{"compound": "Ti2Nb2C3N", "space_group": "I4/mmm", "method": "PET-OMat-S (machine-learned potential)", "shear modulus (VRH average) [GPa]": 171.9, "aggregate Young's modulus Y (VRH) [GPa]": 427.0, "maximum phonon frequency at Γ (simulation cell) [cm^-1]": 696.5, "energy relative to the composition-weighted average of TiNbN₂ and TiNbC₂ in their P4/mmm forms [meV/atom]": -38.01}
{"compound": "WMoO6", "space_group": "Pm", "method": "rev-vdW-DF2", "V/N [Å^3/atom]": 12.7}
{"compound": "SiSe2", "system": "sheet", "method": "PBE", "mean nearest-neighbor separation [Å]": 2.298, "thickness between the outermost atoms [Å]": 3.330, "a-axis lattice constant [Å]": 6.279, "lattice parameter b [Å]": 8.519, "average distance from Se to its 2 nearest neighbors [Å]": 2.305}
{"compound": "InSbSeTe₂", "space_group": "R3m, rhombohedral", "system": "nanosheet, 1 layer thick", "method": "rVV10+SOC", "remark": "doubtful", "ionisation energy [eV]": 5.19}
{"compound": "Mg₃ZnSSeTe₂", "space_group": "Pm, monoclinic", "method": "PET-OMat-S (machine-learned potential)", "V/N [Å^3/atom]": 28.4}
{"compound": "wurtzite aluminium nitride", "system": "(101̄0) slab, film thickness 13.5 Å", "method": "PW91", "ionisation energy [eV]": 5.69, "experimental value": "AlN (P63mc): ionisation energy = 9.5 eV (air-exposed epitaxial film, unchanged after sputter and anneal, synchrotron ARUPS)"}
{"compound": "c-boron monophosphide", "system": "(110) slab, film thickness 20.8 Å", "method": "r2SCAN", "mean nearest-neighbor separation [Å]": 1.946, "film thickness measured between the outermost atomic centers [Å]": 19.49, "shortest interatomic distance [Å]": 1.889}
{"compound": "alpha-elemental tantalum", "method": "LAK", "DOS within ~0.4 eV of E_F [states/eV per atom]": 1.202, "ħω_p (directional average) [eV]": 8.454, "(ρλ)_avg over directions [10⁻¹⁶ Ω m²]": 4.623, "experimental value": "plasma energy = 7.2 eV (295 K, Drude fit)"}
{"compound": "In₂GaTe₃", "space_group": "P3̄m1, trigonal", "system": "I at the Te position (next to 6 In), 1 out of 12", "method": "r2SCAN", "DOS within ~0.4 eV of E_F [states/eV per atom]": 0.404}
{"compound": "TiSiN₂O", "space_group": "Cc, monoclinic", "system": "(010) slab, film thickness 8.7 Å", "method": "MACE-MPA-0+D3(BJ) (machine-learned potential)", "surface energy per unit area [J/m^2]": 1.55}
{"compound": "Ti₄Al₂CN", "space_group": "P3̄m1, trigonal", "system": "(101̄0) slab, film thickness 5.3 Å", "method": "MACE-MPA-0 (machine-learned potential)", "surface energy per unit area [J/m^2]": 2.42}
{"compound": "CsICl2", "space_group": "R-3m", "method": "LDA", "ΔH_f [eV per atom]": -1.44, "experimental value": "formation enthalpy = -511 kJ/mol, or -1.324 eV/atom (powder, reaction calorimetry with aqueous silver nitrate)"}
{"compound": "Al₂GaP₃", "space_group": "P3m1, trigonal", "system": "neutral Al self-interstitial, 24-atom supercell", "method": "PBE", "maximum host-atom displacement [Å]": 0.182}
{"compound": "MgZn2O3", "space_group": "Cmc21", "system": "neutral O vacancy (site 3 of 3), 24-atom cell", "method": "PBE", "average outward relaxation of the first-neighbor shell around the defect [Å]": -0.104, "maximum host-atom displacement [Å]": 0.286}
{"compound": "Sb₂Te₃ (diantimony tritelluride)", "space_group": "Pnma, orthorhombic", "system": "nanosheet, N = 2 layers", "method": "PBE0@PBE", "computed minimum direct energy gap [eV]": 1.549}
{"compound": "Hf₂ZrNbN₄", "space_group": "Cmmm, orthorhombic", "system": "neutral vacancy on the N sublattice (next to 4 Hf, 1 Nb and 1 Zr), 32-atom cell, chemical potentials of the pure elements", "method": "r2SCAN", "remark": "doubtful", "formation energy E_f [eV]": 3.08}
{"compound": "Cd₂TeSe", "space_group": "P4̄m2, tetragonal", "method": "PBEsol", "polycrystalline shear wave velocity [km s⁻¹]": 1.593, "Debye characteristic temperature from elastic data [K]": 169.7}
{"compound": "B2 LuAu", "space_group": "Pm-3m", "system": "(110) surface, 9.8 Å film", "method": "PBEsol", "remark": "doubtful", "DOS within ~0.2 eV of E_F [states/eV per atom]": 0.669}
{"compound": "R8 elemental silicon", "system": "(101̄1) slab, H-capped slab of thickness 10.5 Å", "method": "PET-OMat-S (machine-learned potential)", "surface formation energy with respect to the bulk and H₂ molecules [J/m^2]": 0.045}
{"compound": "Li (elemental lithium)", "space_group": "R3̄m, rhombohedral", "method": "PBEsol", "a-axis lattice constant [Å]": 4.833, "unit-cell edge length c [Å]": 2.981, "ρ_calc [g/cm^3]": 0.573, "mean nearest-neighbor separation [Å]": 2.962, "average distance from Li to its 8 nearest neighbors [Å]": 2.967, "experimental value": "Li (bc cubic, Im-3m): density = 0.534 g/cm³ (293 K)"}
{"compound": "Li₃LaBi₂", "system": "thin film exposing the (101̄0) face, ~12 Å thick, outermost Li replaced by Ag", "method": "PBEsol", "electron affinity χ [eV]": 4.46}
{"compound": "TiSiO₄ (titanium orthosilicate)", "space_group": "Cmmm, orthorhombic", "method": "LDA", "minimum optical phonon frequency ω_min at the Γ point (imaginary modes negative) [cm^-1]": 109.2}
{"compound": "MgTe (magnesium telluride)", "space_group": "P6₄22, hexagonal", "method": "PBE0@PBE", "computed maximum gap around the Fermi energy [eV]": 3.140, "computed E_LUMO − E_HOMO [eV]": 3.140, "experimental value": "MgTe (phase not stated): band gap = 3.5 eV (approximate value)"}
{"compound": "Rb₄HCl₃", "space_group": "P4/mmm, tetragonal", "system": "(110) slab, film thickness 12.9 Å", "method": "PBEsol", "electron affinity χ [eV]": 0.94}
{"compound": "HfTaSi", "space_group": "Pnma", "system": "(010) surface, 5.4 Å film", "method": "PBEsol", "DOS within ~0.2 eV of E_F [states/eV per atom]": 0.909}
{"compound": "cubic barium metatitanate", "method": "PET-MAD-S 1.6 (machine-learned potential)", "shear modulus (VRH average) [GPa]": 114.1, "aggregate Young's modulus Y (VRH) [GPa]": 279.5, "Poisson's ratio (Hill)": 0.225, "longitudinal sound velocity v_l (polycrystalline) [km s⁻¹]": 7.271, "polycrystalline shear wave velocity [km s⁻¹]": 4.333, "Debye characteristic temperature from elastic data [K]": 611.4, "experimental value": "Young's modulus = 120 GPa (cubic, ceramic, above Tc); BaTiO3 (P4mm): Poisson's ratio = 0.34 (296 K), longitudinal speed of sound = 5.5 km/s (sample density 5.6 g/cm3), transverse speed of sound = 3160 m/s, or 3.16 km/s (298 K, poled ceramic, constant D); BaTiO3 (tetragonal, P4mm): shear modulus = 67 GPa (polycrystal, 293 K)"}
{"compound": "In₂NSb", "space_group": "R3m, rhombohedral", "system": "(112̄0) slab, film thickness 7.8 Å", "method": "r2SCAN", "WF [eV]": 4.27}
{"compound": "B2 HfRu", "space_group": "Pm-3m", "system": "(110) surface, 11.3 Å film", "method": "WC", "remark": "doubtful: it includes the strain energy of another functional's geometry", "surface energy per unit area [J/m^2]": 2.53}
{"compound": "MgHg2STe2", "space_group": "P3m1", "method": "PET-OMAD-S (machine-learned potential)", "V/N [Å^3/atom]": 30.8}
{"compound": "RuCoSi₂", "system": "thin film exposing the (100) face, roughly 9 angstroms thick", "method": "LDA", "DOS within ~0.2 eV of E_F [states/eV per atom]": 0.504}
{"compound": "Al₄TaNb₃O₁₆", "space_group": "Immm, orthorhombic", "system": "neutral vacancy on the Al sublattice (site 1 of 2), 24-atom cell, chemical potentials of the pure elements", "method": "PBEsol", "formation energy E_f [eV]": 12.27}
{"compound": "MgZn₄Te₅", "space_group": "R3m, rhombohedral", "system": "(112̄0) slab, film thickness 8.8 Å", "method": "PBE", "surface energy per unit area [J/m^2]": 0.24}